Crystal & Symmetry & Functional & Cell volume per atom [Å^3/atom] & experimental value \\
\hline
La3ScCo4Te4 & P-43m & GGA-PBE & 22 & - \\
ordered Zr0.5Ti0.5Ge0.5Si1.5 & C2 & GGA-PBEsol & 15 & - \\
Ba3In2O6 & I4/mmm & SevenNet-0+D3(BJ) (machine-learned potential) & 18 & volume 17.33 Å³/atom (diffraction) \\
Ge2O5Zn & Cmcm & SevenNet-l3i5 (machine-learned potential) & 11 & - \\
B3 AlP & - & GGA-PBEsol & 20 & - \\
Rb2TeCl6 & Fm-3m & MACE-MPA-0 (machine-learned potential) & 33 & volume 29.77 Å³/atom (diffraction) \\
AlMg5Zn2 & Amm2 & GGA-PBE & 19 & - \\
HfZrTi2O8 & Pm & PET-OMat-S (machine-learned potential) & 19 & - \\